ordered In0.375Al0.625Sb in Cm, #8
functional: HSE06@PBE
computed direct gap E_g,dir: 1.423 eV

Pb3Na in Pm-3m, #221
functional: MACE-MPA-0 (machine-learned potential)
volume per atom: 30 Å^3/atom
observed: volume = 29.13 Å³/atom (diffraction)

WVSSe3 in P3m1, #156
functional: rev-vdW-DF2
volume per atom: 19 Å^3/atom

tetragonal barium dioxide in I4/mmm, #139, uniaxial strain ε = +2% along [100]
functional: PET-OMat-S (machine-learned potential)
E(ε) − E(0): 1.927 meV/atom
σ (uniaxial, tension positive): 1.818 GPa